{"compound": "high-temperature clinopyroxene LiCrSi2O6", "experiment": "LiCrSi2O6 (P21/c): ordered moment = 2.06 μB (for Cr, by neutron diffraction)", "method": "r²SCAN+U", "maximum integrated spin magnetization within an atomic sphere [μ_B]": 2.40}
{"compound": "La2Co5Ni5", "space_group": "Pmmm", "method": "r2SCAN", "bulk resistivity times mean free path along the axis where the product is largest [×10⁻¹⁶ Ω m²]": 18.6, "spin polarization of the current [%]": 45}
{"compound": "TaNb14Sn", "space_group": "P4/mmm", "method": "r2SCAN", "bulk modulus B [GPa]": 172}
{"compound": "RhCuZn4", "space_group": "Cmcm", "method": "r2SCAN", "DOS(E_F) [per eV per atom]": 0.36}
{"compound": "SrPd2GeSb", "space_group": "P4/nmm", "method": "r2SCAN", "remark": "metallic, and in good metals electrons carry most of the heat", "B/G ratio": 3.28, "longitudinal wave speed c_L [km/s]": 4.02, "shear sound velocity [km/s]": 1.87, "average sound velocity [km/s]": 2.11, "T_D [K]": 226, "minimum lattice thermal conductivity [W/(m·K)]": 0.56}
{"compound": "Mg9V10O24", "space_group": "P-1", "method": "r²SCAN+U", "electron occupation of the 3d subshell per vanadium atom": 3.1, "centre of gravity of the occupied V 3d states with respect to the top of the valence band [eV]": -2.94, "electron occupation of the 2p subshell per oxygen atom": 5.2, "centre of gravity of the occupied O 2p states with respect to the top of the valence band [eV]": -4.75}
{"compound": "Ti2RhC", "space_group": "R-3m", "method": "r2SCAN", "DOS(E_F) [per eV per atom]": 0.59}
{"compound": "CsTlCeCl6", "space_group": "P-31c", "method": "r²SCAN+rVV10 shifted to the HSE06 gap", "calculated E_onset − E_g [eV]": 0.14, "lowest photon energy with direct absorption coefficient α_dir ≥ 10 μm⁻¹ [eV]": 2.80, "α_direct at λ = 589 nm [per μm]": 0.00, "limiting efficiency of a 0.5-micrometre-thick solar cell based on the direct absorption spectrum [%]": 6.3}
{"compound": "Rb12O5F2", "space_group": "C2/m", "method": "r²SCAN+rVV10", "electron effective mass along [010] [m0]": 0.40, "electron effective mass m_e* at 2° from c [m0]": 0.41, "CB effective mass m_e* at 2° from the a* direction [m0]": 0.44}
{"compound": "Li2ReO3", "space_group": "R-3c", "method": "r2SCAN", "∂E_g/∂p [meV/GPa]": -9.2, "calculated bandgap volume deformation potential α_V [eV]": 1.58, "calculated volume deformation potential of the minimum direct band gap [eV]": 1.64, "volume dependence of the magnetic moment, ∂ln m/∂ln V": 0.41, "bulk modulus [GPa]": 172}
{"compound": "Ba2AgGa", "space_group": "P21/m", "method": "r2SCAN", "second-order elastic constant C46 [GPa]": -1.3}
{"compound": "Sr2Au2In", "space_group": "P4/mbm", "method": "r2SCAN", "nearest-neighbour spacing d(Au–Au) [angstrom]": 2.88, "NN Sr–Au separation [angstrom]": 3.11, "NN Au–In separation [angstrom]": 3.23}
{"compound": "Li2ScUS4", "space_group": "P2/m", "method": "r2SCAN", "net spin moment [Bohr magnetons per atom]": 0.38}
{"compound": "Sr4GeAs4", "space_group": "P-43n", "method": "r²SCAN+rVV10", "average Sr Bader charge [e]": 1.43, "average Ge Bader charge [e]": 0.27, "average As Bader charge [e]": -1.50}
{"compound": "SrMg2Ag4Zn", "space_group": "R-3m", "method": "r2SCAN", "bare plasma frequency ω_pl [eV]": 5.90, "rms Fermi velocity ⟨v_F²⟩^(1/2) [×10⁵ m/s]": 8.87, "product of electrical resistivity ρ and carrier mean free path λ [×10⁻¹⁶ Ω m²]": 13.2, "lowest free-carrier plasma energy [eV]": 4.74, "maximum plasma frequency [eV]": 6.40, "ρ_0λ along the best axis [×10⁻¹⁶ Ω m²]": 11.5}
{"compound": "TaCo9Al2", "space_group": "P4/mmm", "method": "r2SCAN", "PDOS(E_F) of tantalum 5d orbitals per eV per atom of Ta": 0.75, "PDOS(E_F) of cobalt 3d orbitals per eV per atom of Co": 0.57, "PDOS(E_F) of aluminum 3p orbitals per eV per atom of Al": 0.28}
{"compound": "Tl2Ag2ThS4", "space_group": "C2/m", "method": "r²SCAN+rVV10", "NN Ag–S separation [angstrom]": 2.53, "NN Th–S separation [angstrom]": 2.81, "NN Tl–S separation [angstrom]": 3.20}
{"compound": "Y2ScAlC", "space_group": "P4/mmm", "method": "r2SCAN", "electron occupation of the 4d subshell per yttrium atom": 2.0, "occupied Y 4d band center relative to the Fermi level [eV]": -1.84, "electron occupation of the 3d subshell per scandium atom": 1.6, "occupied Sc 3d band center relative to the Fermi level [eV]": -1.62, "electron occupation of the 3p subshell per aluminum atom": 2.7, "occupied Al 3p band center relative to the Fermi level [eV]": -1.14}
{"compound": "SrNi2Ge2", "space_group": "I4/mmm", "method": "r2SCAN", "bare plasma frequency ω_pl [eV]": 5.05, "rms Fermi velocity ⟨v_F²⟩^(1/2) [×10⁵ m/s]": 5.41, "product of electrical resistivity ρ and carrier mean free path λ [×10⁻¹⁶ Ω m²]": 10.9, "lowest free-carrier plasma energy [eV]": 4.56, "maximum plasma frequency [eV]": 5.28, "ρ_0λ along the best axis [×10⁻¹⁶ Ω m²]": 9.46}
{"compound": "PuICl2", "space_group": "Cmcm", "method": "HSE06", "calculated electronic band gap [eV]": 2.43}
{"compound": "CsYAuTe3", "space_group": "Cmcm", "method": "r²SCAN+rVV10", "total DOS at the Fermi energy calculated with SOC [per eV per atom]": 0.39}
{"compound": "Fe2Sn3", "space_group": "P-4c2", "method": "r2SCAN", "volume per atom [A^3/atom]": 19.0}
{"compound": "La2Ni3AuAs4", "space_group": "P-4m2", "method": "r2SCAN", "volume per atom [A^3/atom]": 18.1}
{"compound": "Ca7Mg", "space_group": "Fm-3m", "method": "r2SCAN", "formation energy from the elements [eV/atom]": 0.02}
{"compound": "TlAgSrF6", "space_group": "P42nm", "method": "r2SCAN", "electron occupation of the 2p subshell per fluorine atom": 5.7, "centre of gravity of the occupied F 2p states with respect to the top of the valence band [eV]": -3.68}
{"compound": "AuScSnSe3", "space_group": "Pnma", "method": "r²SCAN+rVV10", "zz component of the Sc electric-field-gradient tensor in its principal axis system [×10²¹ V/m²]": -2.87, "(V_xx − V_yy)/V_zz at the Sc site": 0.54, "magnitude of the Sc quadrupole coupling constant [MHz]": 15.3, "highest Sc NQR frequency [MHz]": 3.17, "zz component of the Sn electric-field-gradient tensor in its principal axis system [×10²¹ V/m²]": 14.3, "(V_xx − V_yy)/V_zz at the Sn site": 0.75}
{"compound": "Y3Au5", "space_group": "P-62m", "method": "r2SCAN", "formation energy from the elements [eV/atom]": -0.88}
{"compound": "SnVSe2", "space_group": "P-6m2", "method": "r2SCAN", "occupied Se 4p band center relative to the Fermi level [eV]": -3.59}
{"compound": "BaB4O7", "space_group": "Pnma", "method": "r2SCAN", "average electron effective mass [m0]": 1.90}
{"compound": "Mn2HfSnO6", "space_group": "R3", "method": "r²SCAN+U", "electron mass m* in the basal (ab) plane [m0]": 0.35, "electron effective mass along c [m0]": 0.41}
{"compound": "V4Cr3Ir", "space_group": "P4/mmm", "method": "r2SCAN", "V atomic magnetic moment μ(V) [μ_B]": -1.04, "Ir atomic magnetic moment μ(Ir) [μ_B]": 0.24}
{"compound": "PbP2O6", "space_group": "P21/c", "method": "HSE06", "calculated electronic band gap [eV]": 5.90}